Computed values

HSE06@PBE predicts that the neutral O vacancy (next to 4 Al) in Al4SiO8 (space group C2/m, No. 12) (calculated in a cell of 26 atoms) has a calculated maximum gap around the Fermi energy of 4.432 eV and a calculated energy of the lowest unoccupied state relative to the highest occupied state of 4.432 eV. Measurements on undoped Al4SiO8 (mullite, Pbam) find a band gap of 7.7 eV (single crystal, electron energy loss).
PBEsol predicts that a neutral Zn-on-Al antisite in ZnGaAlO4 (space group Imma) (28-atom cell) (remark: doubtful: the moment doesn't fit the electron count, so bands are partly filled on this k-mesh) has a calculated maximum gap around the Fermi energy of 2.564 eV and a calculated energy of the lowest unoccupied state relative to the highest occupied state of 0.000 eV.
PBEsol predicts that a substitutional In impurity at the Zr site (site 1 of 2) in Zr3GeO8 (space group Cmmm, No. 65) (1/12 substitution) has a calculated maximum gap around the Fermi energy of 2.340 eV and a calculated energy of the lowest unoccupied state relative to the highest occupied state of 0.000 eV.
r2SCAN gives Zr substituting for Y in YScN2 (space group C2/m) (1 in 8) a calculated maximum gap around the Fermi energy of 0.412 eV and a calculated energy of the lowest unoccupied state relative to the highest occupied state of 0.000 eV.
HSE06 gives a sheet of GeS a calculated maximum gap around the Fermi energy of 2.431 eV and a calculated energy of the lowest unoccupied state relative to the highest occupied state of 2.431 eV.
PBEsol gives a substitutional As impurity at the Te site (next to 2 Mo and 1 W) in a sheet of tungsten molybdenum telluride (WMoTe4) (1/24 substitution) a calculated maximum gap around the Fermi energy of 1.148 eV and a calculated energy of the lowest unoccupied state relative to the highest occupied state of 0.000 eV.
PBEsol predicts that In substituting for Pb (site 3 of 3) in Mg3Pb3S5Se (space group P3m1) (1 in 12) has a calculated maximum gap around the Fermi energy of 0.528 eV and a calculated energy of the lowest unoccupied state relative to the highest occupied state of 0.000 eV.
HSEsol gives indium gallium aluminum nitride (In2Ga3AlN6) (space group P3m1, No. 156) a calculated maximum gap around the Fermi energy of 1.530 eV and a calculated energy of the lowest unoccupied state relative to the highest occupied state of 1.530 eV.
HSE06 gives a substitutional Pb impurity at the Ba site in barium strontium indium oxide (BaSrIn2O5) (space group Cc, No. 9) (1/4 substitution) a calculated maximum gap around the Fermi energy of 2.494 eV and a calculated energy of the lowest unoccupied state relative to the highest occupied state of 2.494 eV.
HSE06@PBE predicts that neutral As on the Al site in wurtzite aluminum arsenide (space group P6_3mc, No. 186) (calculated in a cell of 36 atoms) has a calculated maximum gap around the Fermi energy of 1.052 eV and a calculated energy of the lowest unoccupied state relative to the highest occupied state of 1.052 eV. In the lab, undoped AlAs (cubic, F-43m) shows a band gap of 2.16 eV (indirect).
HSEsol predicts that yttrium scandium indium nitride (YSc5In2N8) (space group R3m, No. 160) has a calculated maximum gap around the Fermi energy of 1.631 eV and a calculated energy of the lowest unoccupied state relative to the highest occupied state of 1.631 eV.
HSE06@PBE gives cesium aluminate (CsAlO2) (space group Fd-3m, No. 227) a calculated maximum gap around the Fermi energy of 6.455 eV and a calculated energy of the lowest unoccupied state relative to the highest occupied state of 6.455 eV.
HSE06@PBE gives the neutral Cl vacancy in rock salt sodium chloride (space group Fm-3m, No. 225) (calculated in a cell of 32 atoms) a calculated maximum gap around the Fermi energy of 4.753 eV, a calculated energy of the lowest unoccupied state relative to the highest occupied state of 0.848 eV, a M_tot per cell of 1 Bohr magnetons and a maximum atom-resolved spin moment of 0.014 Bohr magnetons. In experiments on undoped NaCl (Fm-3m), the band gap is 8.5 eV.
LDA predicts that hafnium zirconium titanium oxide (Hf2ZrTiO8) (space group Cmmm, No. 65) has a calculated maximum gap around the Fermi energy of 2.537 eV and a calculated energy of the lowest unoccupied state relative to the highest occupied state of 2.537 eV.
PBE0 gives a substitutional N impurity at the O site (next to 1 Hf and 2 Zr) in hafnium zirconium titanium oxide (HfZr2TiO8) (space group C222, No. 21) (x_N = 12.5%) (remark: doubtful) a calculated maximum gap around the Fermi energy of 2.884 eV.
LDA gives a substitutional O impurity at the N site (next to 6 Sc) in scandium aluminum nitride (Sc5AlN6) (space group C2/m, No. 12) (1/12 substitution) a calculated maximum gap around the Fermi energy of 0.247 eV and a calculated energy of the lowest unoccupied state relative to the highest occupied state of 0.000 eV.
PBEsol predicts that a substitutional Sn impurity at the In site in indium aluminum sulfide (InAlS3) (space group P6_3/mmc, No. 194) (x_Sn = 25%) has a calculated maximum gap around the Fermi energy of 0.634 eV and a calculated energy of the lowest unoccupied state relative to the highest occupied state of 0.000 eV.
HSE06@PBE predicts that a substitutional Si impurity at the Ge site in GeC7 (space group P-43m, No. 215) (1/8 substitution) has a calculated maximum gap around the Fermi energy of 3.507 eV and a calculated energy of the lowest unoccupied state relative to the highest occupied state of 3.507 eV.
r2SCAN predicts that NaGe2N3 (space group Cmc2_1, No. 36) has a calculated maximum gap around the Fermi energy of 2.734 eV and a calculated energy of the lowest unoccupied state relative to the highest occupied state of 2.734 eV.
PBEsol predicts that a substitutional Br impurity at the I site in lithium iodide (LiI) (space group Fm-3m, No. 225) (1/16 substitution) has a calculated maximum gap around the Fermi energy of 4.175 eV and a calculated energy of the lowest unoccupied state relative to the highest occupied state of 4.175 eV. Experiment gives undoped LiI (rock salt, Fm-3m) a band gap of 6.1 eV (mostly low-temperature values).
HSE06 predicts that a substitutional As impurity at the P site in HfPN3 (space group Amm2, No. 38) (1/6 substitution) has a calculated maximum gap around the Fermi energy of 1.923 eV and a calculated energy of the lowest unoccupied state relative to the highest occupied state of 1.923 eV.
PBEsol gives a substitutional Ta impurity at the Pb site (site 2 of 2) in lithium bismuth lead oxide (LiBiPb2O6) (space group R3, No. 146) (1/6 substitution) a calculated maximum gap around the Fermi energy of 0.799 eV and a calculated energy of the lowest unoccupied state relative to the highest occupied state of 0.000 eV.
r2SCAN gives Zn substituting for Ga in GaBP2 (space group P-4m2) (1 in 8) a calculated maximum gap around the Fermi energy of 0.512 eV and a calculated energy of the lowest unoccupied state relative to the highest occupied state of 0.000 eV.
PBEsol gives a substitutional Cl impurity at the S site (next to 2 Cd and 2 Hg) in cadmium mercury sulfide (Cd2HgS3) (space group Cm, No. 8) (1/15 substitution) a calculated maximum gap around the Fermi energy of 0.397 eV and a calculated energy of the lowest unoccupied state relative to the highest occupied state of 0.000 eV.
PBE predicts that SnGeSiN4 (space group P21/m) has a calculated maximum gap around the Fermi energy of 1.567 eV and a calculated energy of the lowest unoccupied state relative to the highest occupied state of 1.567 eV.
r2SCAN+rVV10 predicts that beta-lead(II) oxide (space group Pbcm, No. 57) has a calculated maximum gap around the Fermi energy of 2.266 eV and a calculated energy of the lowest unoccupied state relative to the highest occupied state of 2.266 eV. Measurements on it find a band gap of 2.7 eV (β-PbO massicot, orthorhombic).
rev-vdW-DF2 predicts that PbCdSSe (space group R3m, No. 160) has a calculated maximum gap around the Fermi energy of 0.744 eV and a calculated energy of the lowest unoccupied state relative to the highest occupied state of 0.744 eV.
revPBE+D3(BJ) predicts that a substitutional Bi impurity at the Zn site in magnesium zinc tin oxide (MgZnSn2O6) (space group R3, No. 146) (1/4 substitution) has a calculated maximum gap around the Fermi energy of 1.668 eV and a calculated energy of the lowest unoccupied state relative to the highest occupied state of 0.000 eV.
HSE06 predicts that Cd6S3Se2Te (space group Cm, No. 8) has a calculated maximum gap around the Fermi energy of 1.439 eV and a calculated energy of the lowest unoccupied state relative to the highest occupied state of 1.439 eV.
r2SCAN gives In substituting for Zn (site 2 of 2) in MgZnO2 (space group C2/m) (1 in 6) a calculated maximum gap around the Fermi energy of 2.179 eV and a calculated energy of the lowest unoccupied state relative to the highest occupied state of 0.000 eV. Measurements on Mg0.5Zn0.5O (alloy) find a band gap of 4.5 eV (film).
PBEsol predicts that magnesium cadmium tin phosphide (MgCdSn2P4) (space group I-4, No. 82) has a calculated maximum gap around the Fermi energy of 0.863 eV and a calculated energy of the lowest unoccupied state relative to the highest occupied state of 0.863 eV.
HSE06 predicts that a substitutional F impurity at the O site (site 1 of 2) in lithium manganese niobium oxide (LiMnNbO4) (space group P4_322, No. 95) (1/16 substitution) has a calculated maximum gap around the Fermi energy of 2.188 eV, a calculated energy of the lowest unoccupied state relative to the highest occupied state of 1.052 eV, a M_tot per cell of 19 Bohr magnetons and a maximum atom-resolved spin moment of 4.545 Bohr magnetons.